First-principles data

Within PBE+U, Ga2Ni2Bi2O9 (Pbam) is found to have a highest spin magnetic moment among all atomic sites of 1.320 μ_B. Within r2SCAN0, GdNaO2 (I41/amd) (+2% biaxial strain in the (001) plane) is found to have a highest spin magnetic moment among all atomic sites of 6.907 μ_B. FeNaF3 (Cmcm) (spins alternating (010) planes) was studied in DFT (PBE), where its highest spin magnetic moment among all atomic sites equals 3.410 μ_B and its energy relative to the ferromagnetically initialized state equals -0.24 meV per Fe atom. In experiments on FeNaF3 (Pnma), the ordered moment is 4.25 μB (for Fe, at 2 K, by neutron diffraction, on a powder). Within DFT (LDA), AlMnLa2O6 (P4/mmm) is found to have a highest spin magnetic moment among all atomic sites of 3.106 μ_B. CdCl2-type CoCl2 (+1.6% uniaxial strain along [11-20], other dimensions held) was studied in LDA+U, where its highest spin magnetic moment among all atomic sites equals 2.694 μ_B. In experiments on unstrained CoCl2 (rhombohedral, R-3m), the ordered moment is 3.1 μB (for Co, neutron diffraction). Within DFT (PBE), NiCr4Ti6Hf3 (P63/mmc) is found to have a highest spin magnetic moment among all atomic sites of 0.000 μ_B. Within DFT (PBE), MnAl2Te4 (Fmm2) (-1.6% biaxial strain in the (001) plane) is found to have a highest spin magnetic moment among all atomic sites of 4.577 μ_B. Cr4CoBa5O14 (P-3m1) was studied in DFT (r2SCAN), where its highest spin magnetic moment among all atomic sites equals 2.720 μ_B. Within WC, cubic CsMnF3 (Pm-3m) is found to have a highest spin magnetic moment among all atomic sites of 4.293 μ_B. Measurements on it find an ordered moment of 4.77 μB (for Mn, 10 K, neutron powder diffraction). LaGdO3 (P3m1) (-1% biaxial strain in the (0001) plane) was studied in DFT (PBE), where its highest spin magnetic moment among all atomic sites equals 6.773 μ_B, its strain energy equals 2.561 meV atom⁻¹ and its average in-plane normal stress (+ tensile, − compressive) equals -2.521 GPa. Ti2NiFeO6 (R3) was studied in revPBE, where its highest spin magnetic moment among all atomic sites equals 3.497 μ_B. MoTiSr2O6 (I4/m) (-4.5% uniaxial strain along [100]) was studied in DFT (PBE) (remark: doubtful), where its highest spin magnetic moment among all atomic sites equals 0.000 μ_B. ReV2O6 (P42/mnm) was studied in DFT (r2SCAN), where its highest spin magnetic moment among all atomic sites equals 1.780 μ_B. FeLi2Si2O6 (C2/c) was studied in PBE+U, where its highest spin magnetic moment among all atomic sites equals 3.730 μ_B. Within rev-vdW-DF2, tetragonal FeBiO3 (+1.6% biaxial strain in the (001) plane, other dimensions held) is found to have a highest spin magnetic moment among all atomic sites of 3.694 μ_B, a strain energy of 5.055 meV atom⁻¹ and an average in-plane normal stress (+ tensile, − compressive) of 4.098 GPa. Measurements on unstrained FeBiO3 (R3c) find an ordered moment of 3.8 μB (for Fe, approximate). Within HSE03, FeTiLa2O6 (R-3) is found to have a highest spin magnetic moment among all atomic sites of 3.636 μ_B. Within PBE+U, Ni2CsP6O18 (C2/m) is found to have a highest spin magnetic moment among all atomic sites of 1.740 μ_B. Within DFT (PBE), TlMn2Sb2 (Iba2) is found to have a highest spin magnetic moment among all atomic sites of 3.520 μ_B. Within optB86b-vdW, Mn3CdTe4 (P-3m1) (at 3 GPa) is found to have a highest spin magnetic moment among all atomic sites of 3.883 μ_B. Within PBE+U, Co4FeSrO7 (Cmc21) is found to have a highest spin magnetic moment among all atomic sites of 4.270 μ_B. Within DFT (PBEsol), CdMnNF (P-6m2) (at 5 GPa) is found to have a highest spin magnetic moment among all atomic sites of 4.389 μ_B. Within DFT (PBEsol), Al4Ni15Ge (P4/mmm) (+0.75% shear strain between [110] and [001]) is found to have a highest spin magnetic moment among all atomic sites of 0.242 μ_B, a strain energy of 0.267 meV atom⁻¹ and a shear stress component of 1.037 GPa. Fe3NaO2F6 (P21/c) was studied in PBE+U, where its highest spin magnetic moment among all atomic sites equals 4.350 μ_B. Within DFT (r2SCAN), Zn2FeO3 (C2/c) is found to have a highest spin magnetic moment among all atomic sites of 3.600 μ_B.